Simulation summary

| Compound | Space group | Case | Functional | Mean atomic volume [A^3/atom] | lab value |
|---|---|---|---|---|---|
| W5Mo | P4/mmm, no. 123 | - | rMS-RPBEl | 15.8 | - |
| Ag7Ga3 | C2/m, no. 12 | - | DFT-PBEsol | 16.4 | - |
| ZnNbVO6 | Cm | -1% uniaxial strain along [100] | DFT (r2SCAN) | 11.6 | - |
| Cr3Ir7 | C2/m, no. 12 | - | MACE-MPA-0 (machine-learned potential) | 13.9 | - |
| Ni12AlP3 | P4/mmm, no. 123 | +1.6% biaxial strain parallel to (100) | DFT-PBEsol | 10.5 | - |
| NiPtSi2 | Pmn21, no. 31 | - | HISS+SOC | 13.2 | - |
| Zr2WAu | P4/mmm | - | MACE-MPA-0 (machine-learned potential) | 19.3 | - |
| ZrSO | Pnma | - | rVV10 | 16.9 | ZrSO (P213): volume 15.40 Å³/atom (diffraction) |
| La2NiVO6 | R-3, no. 148 | under an applied pressure of 1.5 GPa | SevenNet-0 (machine-learned potential) | 12.1 | - |
| WMoS4 | Pmmn, no. 59 | - | r2SCAN+D3(BJ) | 17.9 | - |
| C6H8N2O2 | P21/c | at 2 GPa | r2SCAN+D3(BJ)-ATM | 7.7 | C6H8N2O2 (P21/c) at ambient pressure: volume 8.64 Å³/atom (173 K, diffraction) |
| LaPtPdIn2 | P4/nmm | - | PET-OMat-S (machine-learned potential) | 23.1 | - |